Li2TiAg3 [P4/nmm] / DFT (r2SCAN) / average volume per atom: 17 A^3/atom
cesium chromium fluoride CsCr<sub>2</sub>F<sub>6</sub> [C2] / r2SCAN+U / average volume per atom: 18 A^3/atom
iron tin sulfide Fe<sub>5</sub>SnS<sub>8</sub> [R-3m] / DFT (r2SCAN) / average volume per atom: 18 A^3/atom
ScRe3Si8 [P4/mmm] / DFT (r2SCAN) / average volume per atom: 13 A^3/atom
silver chromium diselenide (AgCrSe<sub>2</sub>) [R3m] / r2SCAN+rVV10 / average volume per atom: 21 A^3/atom [experiment: volume = 20.74 Å³/atom (300 K, diffraction)]
SrCaPb [F-43m] / DFT (r2SCAN) / average volume per atom: 40 A^3/atom [experiment: SrCaPb (Pnma): volume = 35.84 Å³/atom (diffraction)]
Cl4 N3 P1 S2 [P2<sub>1</sub>/m] / r2SCAN+D4 / average volume per atom: 21 A^3/atom
CsCrI3 [C2/c] / r2SCAN+rVV10 / average volume per atom: 39 A^3/atom
uranium iridium silicide UIrSi [Pnma] / DFT (r2SCAN) / average volume per atom: 18 A^3/atom
NaMg4As3 [R-3m] / DFT-PBE / average volume per atom: 24 A^3/atom
C1 N1 Ti2 [P4/mmm] / DFT (r2SCAN) / average volume per atom: 10 A^3/atom
Ba2 Ga1 Ge1 N1 [P2<sub>1</sub>/m] / DFT (r2SCAN) / average volume per atom: 27 A^3/atom [experiment: volume = 26.90 Å³/atom (diffraction)]
ZrTiBi [I4/mmm] / DFT (r2SCAN) / average volume per atom: 22 A^3/atom
ScTa2B6 [R-3m] / DFT-PBE / average volume per atom: 9 A^3/atom
Ni1 O6 Rb3 [C2/c] / r2SCAN+U / average volume per atom: 20 A^3/atom
intermetallic Hf<sub>5</sub>NiSn<sub>3</sub> [P6<sub>3</sub>/mcm] / DFT (r2SCAN) / average volume per atom: 20 A^3/atom